First-principles data

compound, symmetry, system, theory, remark, cell volume per atom [Å³ per atom], experiment
CoTaMo4, Cmmm, -, EAM (force field), -, 15.4, -
Pt1 Ru7, Fmm2, "ε_[010] = -1%, uniaxial", GGA-PBEsol, -, 13.4, -
Sr2BiSbO4BrCl, Pm, at 8 GPa, TPSS, -, 19.2, -
ordered Al1.5Ga0.5Se3, Cm, +1.5% (001) biaxial strain, HSE, -, 28.7, -
Pb4 S1 Se1 Te2, Cm, -, r²SCAN, doubtful: it relaxed to a cell whose proportions differ from the given one's by over 8%, 37.6, -
Pb4 S1 Sn1 Te4, I4mm, -, GGA-PBEsol, -, 31.5, -
Ba1 Mg1 Te2, P4/mmm, -, SCAN, -, 36.7, -
SiTe2, Pa-3, -1.6% uniaxial strain along [111], GGA-PBEsol, -, 25.1, -
As3 Ba2 Fe2 P1 Rh2, C2, at p = 4.5 GPa, r²SCAN, -, 19.2, -
Ni4 S4 Zr1, I-42m, -, SevenNet-l3i5 (machine-learned potential), -, 16.6, -
Fe1 Ni5, Cmmm, -, PET-OMat-S (machine-learned potential), -, 10.9, -
Li4H16PN3C4O12, P1, -, rVV10, doubtful: it relaxed to a cell whose proportions differ from the given one's by over 8%, 9.1, -
Al2 As2 In3 Sb3, R3m, -3% (0001) biaxial strain, GGA-PBEsol, -, 28.5, -
Ir1 Mn1, P4/mmm, +0.5% (001) biaxial strain, PET-OMat-S (machine-learned potential), -, 13.4, unstrained Ir1 Mn1 (P4/mmm): volume 13.53 Å³/atom (diffraction)
TaMo7, P4/mmm, -, r²SCAN, -, 15.9, -
Ba1 Nb4 O12 Sr1, P2/m, -, GGA-PBEsol, -, 13.5, -
Bi1 In1 Te3, R3m, -, GGA-PBEsol, -, 30.8, -
Co4 Mo1 Ti5, P4/mmm, -, r²SCAN, -, 13.5, -
B1 Ba2 Br1 O3, P321, -, r²SCAN, -, 24.9, -
Ga1 In1 La6 Mn2 S14, P3, ferromagnetic, r²SCAN+rVV10, -, 23.2, -
Ba1 F6 Os1, R-3m, -, GGA-PBEsol, -, 14.6, -
Ge1 S2, I-42d, "ε_[001] = +3%, uniaxial", PET-OMat-S (machine-learned potential), -, 25.6, unstrained Ge1 S2 (I-42d): volume 22.88 Å³/atom (diffraction)
Co3 Nb1 Te4, P-43m, -, r²SCAN, -, 22.8, -
Cu5 Pt3, I-4m2, -, GGA-PBEsol, -, 12.8, -